La2BeGeO6 (space group C2) was studied in r²SCAN, where its volume equals 13.3 Å³/atom.

Fe2Co3Al (space group I4/mmm) was studied in r²SCAN, where its volume equals 11.4 Å³/atom.

Experiment gives MgO (Fm-3m) a volume of 9.35 Å³/atom (300 K, diffraction). Within HSE, h-magnesium oxide is found to have a volume of 11.0 Å³/atom.

Within r²SCAN, Ba3WO6 (space group Fm-3m) is found to have a volume of 17.3 Å³/atom.

Within r²SCAN+rVV10, InSbS3 (space group R3m) is found to have a volume of 23.3 Å³/atom.

Fe4Co3IrAl5Si3 (space group R3m) was studied in GGA-PBEsol, where its volume equals 11.1 Å³/atom.

L12 HfAl3 (space group Pm-3m) was studied in r²SCAN, where its volume equals 16.8 Å³/atom.

the yttrium scandium nitride Y5ScN6 (space group C2/m) was studied in HSE, where its volume equals 14.0 Å³/atom.

the lanthanum actinium aluminum oxide LaAc3Al4O12 (space group P4/mmm) was studied in HSE, where its volume equals 11.2 Å³/atom.

Within r²SCAN, OsBeGe (space group I4mm) is found to have a volume of 12.1 Å³/atom.

Experiment gives BaMnO3 (P63cm) a volume of 13.46 Å³/atom (diffraction). Within HSE, BaMnO3 (barium manganite) (space group P6_3cm) is found to have a volume of 13.8 Å³/atom.

the lanthanum nickel oxide LaNiO (space group R-3m) was studied in r²SCAN, where its volume equals 17.6 Å³/atom.

Within r²SCAN+rVV10, the Th-Ni-Sn compound ThNi2Sn2 (space group P4/nmm) is found to have a volume of 19.4 Å³/atom.

Within r²SCAN, the iron gallium boride Fe6Ga2B (space group P-62m) is found to have a volume of 11.6 Å³/atom.

the zinc beryllium oxide ZnBe31O32 (space group I-4m2) was studied in r²SCAN, where its volume equals 7.0 Å³/atom.

the copper tantalum oxide Cu3Ta2O8 (space group P-1) was studied in r²SCAN+U, where its volume equals 11.5 Å³/atom.

Within r²SCAN, the Ba-Pd compound Ba2Pd (space group P6_3/mmc) is found to have a volume of 45.5 Å³/atom.

AlSi8As (space group Pmn2_1) was studied in r²SCAN+rVV10, where its volume equals 20.6 Å³/atom.

LiMg2FeO4 (space group Pmn21) was studied in r²SCAN+U+rVV10, where its volume equals 11.4 Å³/atom.

Within HSE, Cu2HgZn2Si2Te8 (space group P-4) is found to have a volume of 29.1 Å³/atom.

IrSi2 (space group Fm-3m) was studied in r²SCAN+rVV10, where its volume equals 15.2 Å³/atom.

the sodium gallium telluride NaGaTe3 (space group Pnma) was studied in r²SCAN+rVV10, where its volume equals 32.4 Å³/atom.

Within r²SCAN, the magnesium zirconium nitride MgZrN2 (space group I4_1/amd) is found to have a volume of 11.4 Å³/atom.

the iron chromium tungsten oxide FeCrWO6 (space group P312) was studied in r²SCANh, where its volume equals 10.0 Å³/atom.